{"compound": "PbSnSi", "space_group": "P-3m1, no. 164", "method": "DFT-PBEsol", "cell volume per atom [Å^3/atom]": 31.2}
{"compound": "zinc-blende ZnTe", "system": "-1.2% uniaxial deformation along [110]", "method": "DFT-r2SCAN", "cell volume per atom [Å^3/atom]": 28.4, "observed": "unstrained ZnTe (F-43m): volume 28.22 Å³/atom (diffraction)"}
{"compound": "Bi2AsSeS", "space_group": "C2/m, no. 12", "method": "DFT-PBEsol", "cell volume per atom [Å^3/atom]": 25.9}
{"compound": "c-zirconium(IV) nitride", "space_group": "I-43d, no. 220", "system": "biaxial ε_∥ = +1%, (110) plane", "method": "DFT-HSE06", "cell volume per atom [Å^3/atom]": 11.1, "observed": "unstrained Zr3N4 (I-43d): volume 10.94 Å³/atom (diffraction)"}
{"compound": "CuKS", "space_group": "P-6m2, no. 187", "method": "DFT-PBEsol", "cell volume per atom [Å^3/atom]": 21.1}
{"compound": "TiGeO4", "space_group": "I-4m2, no. 119", "method": "PET-MAD-S 1.6 (machine-learned potential)", "cell volume per atom [Å^3/atom]": 11.0}
{"compound": "VKOBr3Cl", "space_group": "P1, no. 1", "method": "optPBE-vdW", "cell volume per atom [Å^3/atom]": 26.8}
{"compound": "zinc-blende mercury selenide", "method": "TM", "cell volume per atom [Å^3/atom]": 29.3, "observed": "volume 27.98 Å³/atom (diffraction)"}
{"compound": "Pb4SSe2Te", "space_group": "P4/mmm, no. 123", "method": "SevenNet-l3i5 (machine-learned potential)", "cell volume per atom [Å^3/atom]": 30.8}
{"compound": "strontium hexafluorosilicate", "space_group": "R-3, no. 148", "method": "PET-MAD-S 1.6 (machine-learned potential)", "cell volume per atom [Å^3/atom]": 13.7}
{"compound": "In4GaAs5", "space_group": "Cm, no. 8", "method": "DFT-r2SCAN", "cell volume per atom [Å^3/atom]": 27.3}
{"compound": "Cd3Se2Te", "space_group": "P3m1, no. 156", "method": "Stillinger-Weber (force field)", "cell volume per atom [Å^3/atom]": 29.7}